Task: estimate the PET-MAD-S 1.6 (machine-learned potential) result for a neutral Se vacancy (next to 1 Ca, 3 Sc and 2 Y) in CaYSc2Se4 (calcium yttrium scandium selenide) (#10) (32-atom supercell, referenced to the pure elements).
Answer: energy of formation 4.25 eV

Q: What does GGA-PBEsol give for CsKPdH4 (I-4m2)?
A: The CBM effective mass is 0.82 mₑ.

Task: estimate the r²SCAN result for the (001) surface of V2Se3 (P-1) (7.8 Å film) (remark: not the ground state).
Answer: net magnetic moment μ 0.80 μ_B/atom

Task: estimate the PET-OMat-S (machine-learned potential) result for Cs2AsP2 (#12).
Answer: E_f -0.46 eV atom⁻¹

When AgGaO2 (Pna21) is measured, the volume is 13.59 Å³/atom (293 K, diffraction).
Task: estimate the GGA-PBEsol result for delafossite silver gallium oxide (#166).
Answer: mean atomic volume 11.9 Å³ per atom

Task: estimate the MACE-MPA-0 (machine-learned potential) result for the (100) surface of Fe-Co-Ni compound Fe2Co3Ni2 (#12) (slab thickness = 7.7 Å).
Answer: surface energy γ 2.60 J m-2

Q: What does GGA-PBEsol give for a neutral Rh vacancy (9-fold site) in Y3Rh4In7 (P-1) (28-atom cell)?
A: The density of states within about 0.4 eV of the Fermi energy is 0.537 states/eV per atom.

Q: What does r²SCAN give for the (010) surface of Pd13Ni2 (P-1) (12.6 Å film)?
A: The density of states within about 0.2 eV of the Fermi energy is 1.036 states/eV per atom, the spin polarisation in the vicinity of the Fermi level is -60.64 % and the max. atomic spin moment ms is 1.268 μB.